Computed values

crystal & space group & system & functional & remark & result & experimental value \\
\hline
RbNaPbO$_3$ & Cmcm, No. 63 & - & DD-r²SCANH with spin-orbit coupling & - & calculated VBM–CBM gap 3.73 eV & - \\
Y$_4$Ni$_2$Zn$_3$ & Cmmm, No. 65 & - & DFT (r2SCAN) & - & calculated VBM–CBM gap 0.00 eV & - \\
Na$_4$OBr$_2$ & I4/mmm, No. 139 & - & hybrid DFT (HSE06) & - & calculated smallest direct gap 3.46 eV & - \\
β-CdP$_2$ & P4$_3$2$_1$2, No. 96 & - & hybrid DFT (HSE06) & - & calculated smallest direct gap 2.30 eV & band gap 2.02 eV (single crystal, 293 K) \\
Ca2CuNiN2 & Pmmm & double counting: fixed, bands: r2scan, kelvin: 600 & r²SCAN+DMFT at 600 K with a fixed double counting, paramagnetic & - & DMFT gap in the paramagnetic phase 0.0 eV; largest PM-state long-lived site magnetic moment along one axis calculated with DMFT 0.19 Bohr magnetons; largest instantaneous local magnetic moment along one axis from DMFT 1.057 Bohr magnetons & - \\
SrPdSn & Pnma, No. 62 & spin-paired calculation & DFT (r2SCAN) & - & incompressibility 63 GPa & - \\
hedenbergite (CaFeSi$_2$O$_6$) & - & - & hybrid DFT (HSE06) & - & calculated smallest direct gap 3.63 eV; volumetric mass density 3.62 g cm⁻³; energy above the lowest-energy combination of other phases 7 meV per atom & density 3.55 g/cm³ (hedenbergite (monoclinic pyroxene)) \\
In$_2$Te$_2$S(11$\bar{2}$6) & R3m, No. 160 & - & r²SCAN+rVV10 & - & surface energy 0.35 J/m^2 & - \\
InVF4 & C2/c & - & r²SCAN+U & - & volumetric mass density 4.53 g cm⁻³; energy above the lowest-energy combination of other phases -3 meV per atom & - \\
Sr$_2$AuSb & Fm$\bar{3}$m, No. 225 & - & DFT (r2SCAN) & with spin-orbit coupling & energy above the lowest-energy combination of other phases 33 meV per atom & - \\
YZr$_3$Al$_8$ & R3m, No. 160 & - & DFT (r2SCAN) & the magnetic order is undecided & maximum on-site magnetic moment 0.18 Bohr magnetons; μ_0M_s 0.02 T; magnitude of the spin polarisation P at the Fermi energy 20 %; energy of the lowest non-ferromagnetic order relative to the ferromagnetic state 2 meV per magnetic atom & - \\
WTc$_2$Si(221) & Fm$\bar{3}$m, No. 225 & - & DFT (r2SCAN) & - & surface energy 2.97 J/m^2 & - \\
RbK2Ag3Sb2 & R-3m & - & r²SCAN+rVV10 & - & mean atomic volume 30.8 Å³/atom & - \\
MoZn$_7$ & Fm$\bar{3}$m, No. 225 & compare: mixture & DFT-PBEsol & - & PBEsol equilibrium volume 14.09 Å³/atom; PBEsol formation enthalpy ΔH$_f$ at 0 K -0.015 eV per atom & - \\
MgAu2SnS4 & P2 & (001) surface & DFT (r2SCAN) & may be polar & surface energy 0.76 J/m^2 & - \\
Ir$_2$B$_3$ & P6$_3$/mmc, No. 194 & - & DFT (r2SCAN) & - & modulus of rigidity (G) 112 GPa; elastic modulus 298 GPa & - \\
PrCo2B2 & I4/mmm & - & DFT (r2SCAN) & 4f moments left out & net spin moment 0.00 μB per atom & saturation moment per atom 0.334 μB \\
ZrV$_3$O$_9$ & C2, No. 5 & - & r²SCAN+U & - & incompressibility 77 GPa & - \\
TiW7 & Im-3m & - & DFT (r2SCAN) & - & heat of formation -0.06 eV per atom & - \\
AlTa$_7$N$_8$(100) & Fm$\bar{3}$m, No. 225 & - & DFT (r2SCAN) & - & surface energy 1.22 J/m^2 & - \\
Ti$_4$SiC$_2$ & P6$_3$/mmc, No. 194 & - & DFT (r2SCAN) & - & volumetric mass density 4.43 g cm⁻³; density of states at the Fermi level 0.488 per eV per atom & - \\
Ba$_3$Ge$_4$P$_6$ & P2$_1$/m, No. 11 & - & DFT (r2SCAN) & - & mean atomic volume 25.6 Å³/atom & - \\
LiPbCl3 & R3c & - & DFT (r2SCAN) & - & net spin moment 0.00 μB per atom & - \\
NaCaIrH6 & F-43m & - & DFT (r2SCAN) & - & incompressibility 47 GPa & - \\